Simulation summary

YbPt5 intermetallic [Cm, No. 8] was studied in GGA-PBEsol, where its unit-cell edge length a equals 9.032 Å, its b-axis lattice constant equals 5.252 Å, its cell parameter along the c axis equals 5.212 Å, its density equals 18.84 g/cc, its average distance from each atom to its closest neighbor equals 2.708 Å and its β angle of the conventional unit cell equals 125.0 °.
S (sulphur) [Cmcm, No. 63] (at 1.5 gigapascals) was studied in HSE06+D3, where its unit-cell edge length a equals 9.350 Å, its b-axis lattice constant equals 5.110 Å, its cell parameter along the c axis equals 3.796 Å, its density equals 2.348 g/cc, its average distance from each atom to its closest neighbor equals 1.859 Å and its shortest bond length from S to its first coordination sphere equals 1.859 Å. In experiments on S (Fddd) at ambient pressure, the density is 2.04 g/cm³.
Within r2SCAN meta-GGA, HfPdSi [Pnma] (-1.5% biaxial strain in the (001) plane) is found to have a unit-cell edge length a of 6.465 Å, a b-axis lattice constant of 3.812 Å, a cell parameter along the c axis of 7.638 Å, a density of 11.04 g/cc, an average distance from each atom to its closest neighbor of 2.546 Å and a shortest bond length from Pd to its first coordination sphere of 2.470 Å. As measured, HfPdSi (Pnma) has a = 6.57, b = 3.874, c = 7.565 Å (diffraction, on the paper's own axes).
Hf2Ga3 [Cmcm] was studied in GGA-PBEsol, where its unit-cell edge length a equals 3.327 Å, its b-axis lattice constant equals 25.18 Å, its cell parameter along the c axis equals 4.163 Å, its density equals 10.78 g/cc, its average distance from each atom to its closest neighbor equals 2.610 Å and its shortest bond length from Hf to its first coordination sphere equals 2.786 Å.
Ti4AuC2As [P-6m2, No. 187] (ε_[11-20] = +1.5%, uniaxial) was studied in r2SCAN meta-GGA, where its unit-cell edge length a equals 3.135 Å, its cell parameter along the c axis equals 12.73 Å, its density equals 7.395 g/cc, its average distance from each atom to its closest neighbor equals 2.281 Å, its shortest bond length from C to its first coordination sphere equals 2.130 Å and its longest C bond length in the first coordination shell equals 2.165 Å.
cristobalite-type germania [P4_12_12, No. 92] (ε_[110] = -2.4%, uniaxial) was studied in GGA-PBEsol, where its unit-cell edge length a equals 4.939 Å, its cell parameter along the c axis equals 7.218 Å, its density equals 3.949 g/cc, its average distance from each atom to its closest neighbor equals 1.754 Å, its shortest bond length from O to its first coordination sphere equals 1.754 Å and its longest O bond length in the first coordination shell equals 1.758 Å. In experiments on unstrained GeO2 (amorphous), the density is 3.65 g/cm³ (293 K). In experiments on unstrained GeO2 (α-cristobalite type, P41212), a = 4.99, c = 7.06 Å.
Within r2SCAN meta-GGA, Ba2Pt3CuSn4 intermetallic [P-4m2, No. 115] (ε_[001] = +1.5%, uniaxial) is found to have a unit-cell edge length a of 4.726 Å, a cell parameter along the c axis of 10.84 Å, a density of 9.593 g/cc, an average distance from each atom to its closest neighbor of 2.882 Å, a shortest bond length from Sn to its first coordination sphere of 2.698 Å and a longest Sn bond length in the first coordination shell of 2.755 Å.
the francium sodium silver sulfide Fr4NaAg3S4 [C2/m, No. 12] was studied in r2SCAN meta-GGA, where its unit-cell edge length a equals 15.84 Å, its b-axis lattice constant equals 7.228 Å, its cell parameter along the c axis equals 8.836 Å, its density equals 5.300 g/cc, its average distance from each atom to its closest neighbor equals 2.800 Å and its β angle of the conventional unit cell equals 122.1 °.
ordered Ta1.5Nb1.5In [I4mm, No. 107] was studied in r2SCAN meta-GGA, where its unit-cell edge length a equals 4.850 Å, its cell parameter along the c axis equals 12.77 Å, its density equals 11.62 g/cc and its average distance from each atom to its closest neighbor equals 2.870 Å.
Within rev-vdW-DF2, CaB2F8 [P-3m1, No. 164] is found to have a unit-cell edge length a of 5.638 Å, a density of 2.602 g/cc, an average distance from each atom to its closest neighbor of 1.485 Å, a shortest bond length from B to its first coordination sphere of 1.374 Å and a longest B bond length in the first coordination shell of 1.430 Å.
Within GGA-PBE, Tm5Ni2Tl2 intermetallic [Pbam, No. 55] is found to have a unit-cell edge length a of 7.035 Å, a b-axis lattice constant of 13.92 Å and a cell parameter along the c axis of 4.301 Å.
A sheet of AlSe was studied in r2SCAN meta-GGA, where its unit-cell edge length a equals 3.754 Å, its average distance from each atom to its closest neighbor equals 2.449 Å, its thickness between the outermost atoms equals 4.858 Å, its shortest bond length from Se to its first coordination sphere equals 2.449 Å and its longest Se bond length in the first coordination shell equals 2.449 Å.
Within GGA-PBEsol, TiWO5 [Pmc21] is found to have a unit-cell edge length a of 3.381 Å, a b-axis lattice constant of 11.71 Å, a cell parameter along the c axis of 5.615 Å, a density of 4.656 g/cc, an average distance from each atom to its closest neighbor of 1.791 Å and a shortest bond length from O to its first coordination sphere of 1.722 Å.
Within r2SCAN+D3(BJ), the vanadium selenide V2Se [P4/nmm, No. 129] (ε_[001] = +0.8%, uniaxial) is found to have a unit-cell edge length a of 3.129 Å, a cell parameter along the c axis of 9.563 Å, a density of 6.416 g/cc, an average distance from each atom to its closest neighbor of 2.537 Å, a shortest bond length from Se to its first coordination sphere of 2.504 Å and a longest Se bond length in the first coordination shell of 2.626 Å.
ordered MnP0.25As0.75 [Pm, No. 6] (ε_[001] = +3.6%, uniaxial) was studied in GGA-PBEsol, where its unit-cell edge length a equals 5.291 Å, its b-axis lattice constant equals 3.253 Å, its cell parameter along the c axis equals 6.137 Å, its density equals 7.474 g/cc, its average distance from each atom to its closest neighbor equals 2.318 Å and its shortest bond length from P to its first coordination sphere equals 2.246 Å.
Within GGA-PBEsol, the iron palladium selenide FePd2Se2 [Ibam, No. 72] is found to have a unit-cell edge length a of 5.856 Å, a b-axis lattice constant of 10.43 Å, a cell parameter along the c axis of 5.008 Å, a density of 9.264 g/cc, an average distance from each atom to its closest neighbor of 2.362 Å and a shortest bond length from Fe to its first coordination sphere of 2.290 Å. As measured, it has a = 5.96, b = 10.576, c = 5.078 Å (single crystal, 295 K, single-crystal X-ray diffraction, on the paper's own axes).
Within GGA-PBEsol, Ga2AlPAs2 [Imm2, No. 44] ((010) in-plane biaxial strain of -2%) is found to have a unit-cell edge length a of 3.882 Å, a b-axis lattice constant of 4.012 Å, a cell parameter along the c axis of 16.41 Å, a density of 4.514 g/cc, an average distance from each atom to its closest neighbor of 2.385 Å and a shortest bond length from P to its first coordination sphere of 2.353 Å.
Within r2SCAN meta-GGA, Sc3TiPd4 intermetallic [I4/mmm, No. 139] ((001) in-plane biaxial strain of +2%) is found to have a unit-cell edge length a of 4.721 Å, a cell parameter along the c axis of 12.71 Å, a density of 7.133 g/cc, an average distance from each atom to its closest neighbor of 2.820 Å, a shortest bond length from Pd to its first coordination sphere of 2.804 Å and a longest Pd bond length in the first coordination shell of 3.338 Å.
the gadolinium titanium oxide GdTiO3 [P6_3/mmc, No. 194] was studied in GGA-PBEsol, where its unit-cell edge length a equals 3.538 Å, its cell parameter along the c axis equals 11.86 Å, its density equals 6.541 g/cc and its average distance from each atom to its closest neighbor equals 2.030 Å.
Within GGA-PBEsol, Ru3Ir [P3m1] is found to have a unit-cell edge length a of 2.700 Å, a cell parameter along the c axis of 25.66 Å, a density of 15.23 g/cc and an average distance from each atom to its closest neighbor of 2.631 Å.
Within r2SCAN meta-GGA, orthorhombic cesium lead tribromide (ε_[010] = -2.4%, uniaxial) is found to have a unit-cell edge length a of 9.982 Å, a b-axis lattice constant of 4.499 Å, a cell parameter along the c axis of 17.01 Å, a density of 5.040 g/cc, an average distance from each atom to its closest neighbor of 3.110 Å and a shortest bond length from Br to its first coordination sphere of 2.869 Å. Experimentally, CsPbBr3 (Pnma) has a = 8.244, b = 11.735, c = 8.198 Å (293 K, diffraction, on the paper's own axes). Experimentally, unstrained CsPbBr3 (orthorhombic, Pnma) has a density of 4.87 g/cm³ (300 K).
Within HSE06 hybrid DFT, Cs2KMoF6 [Fm-3m] is found to have a unit-cell edge length a of 9.279 Å, a density of 4.280 g/cc and an average distance from each atom to its closest neighbor of 2.357 Å. When it is measured, a = 9.21 Å (elpasolite, powder diffraction) and the density is 4.32 g/cm³ (elpasolite, powder).
Within GGA-PBEsol, YCo5 intermetallic [P6/mmm, No. 191] is found to have a unit-cell edge length a of 4.829 Å, a cell parameter along the c axis of 3.893 Å, a density of 8.100 g/cc and an average distance from each atom to its closest neighbor of 2.460 Å. In experiments on it, a = 4.93, c = 3.96 Å and the density is 7.6 g/cm³ (X-ray density).
the tantalum manganese phosphide TaMnP [Pnma, No. 62] was studied in GGA-PBE, where its unit-cell edge length a equals 6.072 Å, its b-axis lattice constant equals 3.660 Å and its cell parameter along the c axis equals 7.006 Å. Experiment gives TaMnP (Pnma) a = 6.132, b = 3.557, c = 7.167 Å (single crystal, 293 K, single-crystal X-ray diffraction, on the paper's own axes).